TlNaS (P3m1) was studied in HSE, where its elastic constant C13 equals 2.70 GPa, its elastic constant C33 equals 16.02 GPa, its elastic constant C44 equals 1.97 GPa, its Poisson's ratio (Hill average) equals 0.289, its longitudinal speed of sound in a polycrystal equals 1.799 km/s and its transverse speed of sound in a polycrystal equals 0.980 km/s.
Y2AgGa (Amm2) was studied in MACE-MPA-0 (machine-learned potential), where its bulk modulus equals 53 GPa.
L12 Ir₃Hf was studied in optB88-vdW, where its lowest optical phonon at the zone centre (negative if imaginary) equals 126.2 cm⁻¹.
Within HSE, ZnCdHg2S4 (I-4) is found to have a volume of 24.2 Å³ per atom.
Within GGA-PBEsol, GaIn₃Mg₂O₈ (R-3m) is found to have an elastic constant C13 of 93.47 GPa, an elastic constant C33 of 253.0 GPa, an elastic constant C44 of 57.79 GPa, a Poisson's ratio (Hill average) of 0.313, a longitudinal speed of sound in a polycrystal of 6.334 km/s and a transverse speed of sound in a polycrystal of 3.307 km/s.
Within r²SCAN, NiRuMoW (Pmmm) is found to have a volume of 13.8 Å³ per atom.
Within GGA-PBEsol, germanium diarsenide (GeAs₂) (Pa-3) is found to have a volume of 20.4 Å³ per atom.
ZnMgSeS (P1) (-2.4% biaxial strain in the (001) plane) was studied in GGA-PBEsol, where its lowest optical phonon at the zone centre (negative if imaginary) equals 44.61 cm⁻¹, its mean electronic relative permittivity equals 5.930 and its long-wavelength refractive index (mean over directions) equals 2.435.
GaSc₃N₄ (Pmmm) (+0.8% biaxial strain in the (010) plane) was studied in r²SCAN, where its lattice constant a equals 3.170 Å, its lattice constant b equals 4.461 Å, its lattice constant c equals 6.295 Å, its density equals 4.861 g/cm³, its mean distance to the nearest neighbour equals 2.212 Å and its shortest distance from Sc to its first shell of neighbours equals 2.211 Å.
Within GGA-PBEsol, MgAl2O4 spinel (Fd-3m) (-3% uniaxial strain along [111]) is found to have a volume of 9.3 Å³ per atom. In experiments on unstrained MgAl2O4 (Fd-3m), the volume is 9.42 Å³/atom (diffraction).
Al₂S₂Se (Immm) was studied in optB88-vdW, where its mean electron mass equals 0.57 electron masses.
W₃SiGe₅ (C2) (+5.4% shear strain between [001] and [010]) was studied in r²SCAN (remark: without LO-TO splitting), where its top optical phonon equals 357 cm⁻¹.
Within PET-MAD-S 1.6 (machine-learned potential), D022 Pd₃Ta (+3.6% uniaxial strain along [100], other dimensions held) is found to have an energy relative to the unstrained cell of 14.96 meV/atom and a uniaxial stress, positive in tension of 8.398 GPa.
Within DFT-LDA, Ga4B3As7 (R3m) (remark: doubtful: the gap is so narrow that the bands may be inverted) is found to have a mean electron mass of 0.11 electron masses.
AlInS₂ (C2/c) (on the lattice of InAlSe2) was studied in r2SCANh, where its theoretical band gap equals 1.45 eV.
Pt₄HfSe₉Te (P3m1) was studied in rVV10, where its elastic constant C33 equals 39.27 GPa, its elastic constant C44 equals 20.51 GPa and its Poisson's ratio (Hill average) equals 0.255.